Ru2CuAl3 in P4/nmm by v2-sregTM => density of states within about 0.4 eV of the Fermi level 0.326 states/eV per atom
Rh9Sc2La (100) surface in C2/m, 12.6 Å thick film by HSE06 => work function 4.2 eV
PtIr6Fe in P4/mmm, Va_Fe^{0}, 32-atom supercell by HSE06 (remark: doubtful) => net spin moment of the cell 9.521 μB
Zr3SSe5 in P31m, 2D slab, 1-layer slab by r2SCAN-L => ionization energy 5.9 eV
Al5RhY in P4/mmm, He_i^{0}, 56-atom simulation cell, with respect to the elemental phases by MACE-MPA-0 (machine-learned potential) => formation energy 1.0 eV
Sr4Se3Te in I4/mmm by HSE06 => elastic constant C44 20.57 GPa, Poisson's ratio (Hill average) 0.231, longitudinal speed of sound in a polycrystal 4.101 km/s, transverse speed of sound in a polycrystal 2.425 km/s, elastic Debye temperature 250.3 K
Nb6Pd3S16Br2 in Cm, two dopants in close proximity by rVV10 (remark: doubtful: the reference from which the result counts may be unsound) => interaction energy of the pair (negative for attraction) -0.242 eV
YZnGa2 in P4/mmm, neutral Zn-on-Y antisite, 32-atom cell, from the pure elements by LDA (remark: doubtful: it includes the strain energy of another functional's geometry) => formation energy 3.6 eV
Sc2YLaO6 in Pmn21, Sc_Y^{0}, 40-atom supercell by r2SCAN => theoretical widest gap near the Fermi level 4.718 eV, theoretical gap between filled and empty levels 4.718 eV
Ga2Mo2C in P63/mmc, vanadium-for-Mo substitution, 6.25% V-doped by HSEsol => density of states within about 0.4 eV of the Fermi level 0.324 states/eV per atom
Ga2Al in P4/mmm, In substituting for Ga, 1 in 36 by HSE06 => density of states within about 0.4 eV of the Fermi level 0.350 states/eV per atom
BiAg14Au in Amm2, Bi_Ag^{0} (site 5 of 7), 32-atom supercell by r2SCAN+SOC => density of states within about 0.4 eV of the Fermi level 0.258 states/eV per atom
AsP3 in R3, Sb_As, 1 out of 18 by PBEsol => substitution energy 0.2 eV
WMoS2Se2 in P2/m, sheet, 1 layer by optB86b-vdW => theoretical smallest direct gap 1.694 eV; vs measured: WMoS2Se2 (alloy, P63/mmc): optical gap = 1.74 eV (nanostructure, UV-Vis absorbance)
Al3Ni2Ta in P4/mmm by PBEsol => volume 13 Å³ per atom
InAg3Mg2 (11-20) surface in P-3m1, 4.7 Å thick film by PBEsol => surface energy 0.8 J/m²